Computed values

Task: estimate the mTASK result for the magnesium aluminum tantalum oxide Mg2AlTaO6 [No. 225].
Answer: theoretical Eg 5.03 eV

Task: estimate the M08-SO result for the calcium silver sulfide CaAg2S2 [No. 164].
Answer: theoretical Eg 3.84 eV

Experimentally, unstrained AlAs (zincblende, F-43m) has a band gap of 2.13 eV (300 K).
Task: estimate the M06-SX result for AlAs [Pa-3] (on the lattice of GaAs).
Answer: theoretical Eg 1.17 eV

Task: estimate the DFT-HSE06 result for Cu4SiGeS6 [No. 8].
Answer: theoretical Eg 0.76 eV

Task: estimate the OFR2 result for the technetium palladium platinum oxide TcPd2PtO6 [No. 65].
Answer: theoretical Eg 0.00 eV

Measurements on unstrained Mg3V2O8 (Cmce) find an optical gap of 3.85 eV (fundamental absorption boundary, optical absorption).
Task: estimate the DFT-HSE06 result for the magnesium vanadium oxide Mg3V2O8 [No. 64] (+1.5% biaxial strain in the (100) plane, other dimensions held).
Answer: theoretical Eg 4.91 eV

Task: estimate the DFT-HSE06 result for BaMg2SbBi [P3m1].
Answer: theoretical Eg 1.30 eV

Task: estimate the DFT-HSE06 result for ZnGa2SnN4 [Pmm2].
Answer: theoretical Eg 1.07 eV

Task: estimate the DFT-PBEsol result for Sr6SnGeO2 [No. 225].
Answer: theoretical Eg 0.00 eV

Task: estimate the DFT-PBEsol result for La4O4TeS [No. 65] (+1.6% biaxial strain in the (100) plane, other dimensions held).
Answer: theoretical Eg 2.26 eV

Task: estimate the DFT-HSE06 result for the Sc-Au compound ScAu4 [No. 87] (+1.6% uniaxial strain along [110]).
Answer: theoretical Eg 0.00 eV

Q: What does PBEsol+DMFT give for VCrB4 [Pmmm]?
A: The theoretical Eg is 0.00 eV.

Task: estimate the DFT-r2SCAN result for MgCd4SSe4 [No. 160] (on the lattice of MgZn4SSe4).
Answer: theoretical Eg 1.72 eV

Q: What does r²SCAN+D4+SOC give for Fr2CsK3Cl6 [C2/m]?
A: The theoretical Eg is 5.18 eV.

Task: estimate the DFT-HSE06 result for Ge3ScGaTe6 [R3m].
Answer: theoretical Eg 0.00 eV

Q: What does DFT-HSE06 give for InAlBSb3 [No. 8]?
A: The theoretical Eg is 0.40 eV.

Q: What does r²SCAN+rVV10 give for YBiO4 [C2/c]?
A: The theoretical Eg is 1.23 eV.

Task: estimate the DFT-PBEsol result for ordered AlP0.8As0.2 [No. 44].
Answer: theoretical Eg 1.29 eV

Task: estimate the DFT-HSE06 result for the Rh-Mn compound RhMn [No. 166] (remark: not the ground state; doubtful).
Answer: theoretical Eg 0.00 eV

Task: estimate the DFT-r2SCAN result for the potassium lithium cadmium sulfide KLiCdS2 [No. 13].
Answer: theoretical Eg 2.55 eV

In experiments on unstrained Sb2O3 (phase not stated), the band gap is 4.2 eV.
Q: What does TASK give for Sb2O3 [P21/c] (-1.2% biaxial strain in the (010) plane)?
A: The theoretical Eg is 3.42 eV.

Q: What does HSE12s give for ordered Ge2.5Si0.5N4 [No. 216] (+1.5% biaxial strain in the (111) plane)?
A: The theoretical Eg is 3.19 eV.

Task: estimate the HISS result for Ge2STe3 [Cm] (+0.8% biaxial strain in the (001) plane) (remark: doubtful: a label or description may not fit the structure that was computed).
Answer: theoretical Eg 0.95 eV

Q: What does DFT-r2SCAN give for MgZn3Ge4As8 [No. 1]?
A: The theoretical Eg is 0.68 eV.

Q: What does DFT (LDA) give for the Nb-Ni-Al compound Nb2NiAl3 [No. 194]?
A: The theoretical Eg is 0.00 eV.

Task: estimate the TM result for LaTiN2 [P4/mmm] (on the lattice of LaMoN2).
Answer: theoretical Eg 0.00 eV

Task: estimate the DFT-PBEsol result for the Sr-Ga compound Sr3Ga4 [No. 71].
Answer: theoretical Eg 0.00 eV

Q: What does DFT-HSE06 give for Al2In2N2PAs [No. 25] (+2% biaxial strain in the (100) plane)?
A: The theoretical Eg is 0.00 eV.

Task: estimate the evGW0@r²SCAN result for Rb2SeSO5 [No. 1].
Answer: theoretical Eg 7.35 eV

Experiment gives unstrained NbSe2 (P63/mmc) a band gap of 0 eV (a metal, no gap).
Task: estimate the HSE12s result for 3R-NbSe2 [No. 160] (+1% biaxial strain in the (0001) plane, other dimensions held).
Answer: theoretical Eg 0.00 eV

Q: What does DFT-r2SCAN give for fluorite-type SrBr2?
A: The theoretical Eg is 4.84 eV.

Q: What does DFT-HSE06 give for CoIr3Sb4TeSe3 [No. 146]?
A: The theoretical Eg is 1.35 eV.